DFT results

1. orthorhombic NiPdPt2O6 (#55): r2SCAN+U maximum local magnetic moment 1.73 Bohr magnetons, magnetization 0.00 T, E(lowest non-FM order) − E(FM) -3.5 meV per magnetic atom
2. Eu3BiN (Pm-3m): GGA-PBE maximum local magnetic moment 6.60 Bohr magnetons, magnetization 1.89 T, abs(P(EF)) 93 %, E(lowest non-FM order) − E(FM) 41 meV per magnetic atom
3. rhombohedral Ag2IrCl6 (#148): r2SCAN+rVV10 maximum local magnetic moment 0.42 Bohr magnetons, magnetization 0.06 T, abs(P(EF)) 91 %, E(lowest non-FM order) − E(FM) 12 meV per magnetic atom
4. FeCoRuP (P4/nmm): r²SCAN (remark: the magnetic order is undecided) maximum local magnetic moment 3.13 Bohr magnetons, magnetization 0.00 T, abs(P(EF)) 0.0 %, E(lowest non-FM order) − E(FM) -1 meV per magnetic atom
5. tetragonal Sr2FeTaO6 (#127): r2SCAN+U maximum local magnetic moment 3.90 Bohr magnetons, magnetization 0.00 T, E(lowest non-FM order) − E(FM) -228 meV per magnetic atom
6. orthorhombic Na5MnO4 (#31): r²SCAN maximum local magnetic moment 3.05 Bohr magnetons, magnetization 0.00 T, E(lowest non-FM order) − E(FM) -2 meV per magnetic atom
7. orthorhombic GdMg2Pd (#63): GGA-PBE maximum local magnetic moment 6.99 Bohr magnetons, magnetization 0.00 T, abs(P(EF)) 0.0 %, E(lowest non-FM order) − E(FM) -6 meV per magnetic atom
8. tetragonal MgMn4ZnAs4 (#121): r²SCAN maximum local magnetic moment 3.97 Bohr magnetons, magnetization 0.00 T, E(lowest non-FM order) − E(FM) -444 meV per magnetic atom
9. MnRhO3 (Cc): r2SCAN+U maximum local magnetic moment 3.54 Bohr magnetons, magnetization 0.89 T, abs(P(EF)) 100 %, E(lowest non-FM order) − E(FM) 57 meV per magnetic atom
10. orthorhombic LaVO2N (#19): r²SCAN maximum local magnetic moment 0.73 Bohr magnetons, magnetization 0.00 T, E(lowest non-FM order) − E(FM) -36 meV per magnetic atom
11. Na13Ni7O20 (P-1): r2SCAN+U (remark: the magnetic order is undecided) maximum local magnetic moment 1.10 Bohr magnetons, magnetization 0.03 T, E(lowest non-FM order) − E(FM) 0.0 meV per magnetic atom
12. tetragonal LiRuWO6 (#113): r2SCAN+U maximum local magnetic moment 1.20 Bohr magnetons, magnetization 0.00 T, E(lowest non-FM order) − E(FM) -226 meV per magnetic atom
13. monoclinic CrFe2Co2B5 (#11): r²SCAN (remark: the magnetic order is undecided) maximum local magnetic moment 2.09 Bohr magnetons, E(lowest non-FM order) − E(FM) -3 meV per magnetic atom
14. tetragonal Ce2Sb (#139): r²SCAN maximum local magnetic moment 1.27 Bohr magnetons, magnetization 0.40 T, abs(P(EF)) 37 %
15. BaCo4Se4 (I4/m): r²SCAN maximum local magnetic moment 1.86 Bohr magnetons, magnetization 0.00 T, abs(P(EF)) 0.0 %, E(lowest non-FM order) − E(FM) -75 meV per magnetic atom
16. cubic FeNi4Al3 (#229): r²SCAN maximum local magnetic moment 3.04 Bohr magnetons, magnetization 0.00 T, abs(P(EF)) 0.0 %, E(lowest non-FM order) − E(FM) -116 meV per magnetic atom
17. rhombohedral CuFeS2 (#160): r²SCAN maximum local magnetic moment 3.34 Bohr magnetons, magnetization 0.00 T, E(lowest non-FM order) − E(FM) -204 meV per magnetic atom; vs experiment: CuFeS2 (chalcopyrite, tetragonal, I-42d): ordered moment = 3.57 μB (for Fe, 4.2 K, powder neutron diffraction)
18. monoclinic Rb4OsO4 (#12): r²SCAN maximum local magnetic moment 0.81 Bohr magnetons, magnetization 0.00 T, E(lowest non-FM order) − E(FM) -1 meV per magnetic atom
19. hexagonal HfMnP (#189): r²SCAN (remark: the magnetic order is undecided) maximum local magnetic moment 2.60 Bohr magnetons, magnetization 0.00 T, abs(P(EF)) 0.0 %, E(lowest non-FM order) − E(FM) -95 meV per magnetic atom; vs experiment: HfMnP (orthorhombic TiNiSi-type, Pnma): saturation moment per atom = 0.6667 μB (2 K, magnetometry)
20. K2TlFe3O6 (C2): r²SCAN maximum local magnetic moment 3.49 Bohr magnetons, magnetization 0.00 T, E(lowest non-FM order) − E(FM) -464 meV per magnetic atom
21. rhombohedral Fe4F13 (#166): r2SCAN+U maximum local magnetic moment 4.08 Bohr magnetons, magnetization 0.00 T, E(lowest non-FM order) − E(FM) -166 meV per magnetic atom
22. orthorhombic Mn(OH)2 (#19): r2SCAN+rVV10 maximum local magnetic moment 3.94 Bohr magnetons, magnetization 0.00 T, E(lowest non-FM order) − E(FM) -99 meV per magnetic atom; vs experiment: Mn(OH)2 (trigonal, P-3m1): ordered moment = 4.9 μB (for Mn, 4.2 K)
23. tetragonal Sr2MnO3F (#107): r²SCAN maximum local magnetic moment 3.08 Bohr magnetons, magnetization 0.00 T, E(lowest non-FM order) − E(FM) -21 meV per magnetic atom
24. monoclinic FeSbOF6 (#5): r2SCAN+U maximum local magnetic moment 4.07 Bohr magnetons, magnetization 0.00 T, E(lowest non-FM order) − E(FM) -1.9 meV per magnetic atom